crystal & symmetry & system & theory & remark & highest phonon wavenumber at q = 0 (without LO–TO splitting) [1/cm] & expt. \\
\hline
zinc-blende CdTe & F-43m & +3.6% uniaxial strain along [001], other dimensions held & AM05 & without LO-TO splitting & 130 & unstrained CdTe (F-43m): highest zone-centre phonon 141 cm⁻¹ (Raman scattering) \\
barium tantalum oxide Ba2Ta2O7 & Fd-3m, #227 & - & MACE-MPA-0+D3(BJ) (machine-learned potential) & without LO-TO splitting & 735 & - \\